DFT results

FeB31N32 in No. 5 by r²SCAN+rVV10 => volume 9.0 Å³/atom
Nb3W5 in Im-3m, (110) surface by RPBE => adsorption energy of O by RPBE -1.90 eV, adsorption energy of N by RPBE -1.92 eV, adsorption energy of N less that of O by RPBE -0.021 eV
Li2CaO2 (lithium calcium oxide) in No. 164 by HSE06 => volume 10.4 Å³/atom
CaWN3 (calcium tungsten nitride) in No. 12 by r2SCAN => binding energy of a hydrogen-like donor 89.4 meV, orbital radius of a hydrogen-like donor 4.71 Å, static permittivity that screens a point charge 16.7
WCd3Zn4Sn8Sb16 in I-4 by r²SCAN+rVV10 => net moment 0.00 μB/atom
Sc2Zr3Ge4 (scandium zirconium germanide) in No. 14, (100) face by PBEsol => work function 4.78 eV
intermetallic MnFePd6 in No. 123 by r2SCAN => density 10.65 g/cm³, energy above competing phases 1 meV/atom, cohesive energy 4.32 eV/atom, states at Fermi level 0.65 per eV per atom
Ta3P in P42/n by r2SCAN => volume 16.2 Å³/atom; vs experiment: volume = 16.15 Å³/atom (diffraction)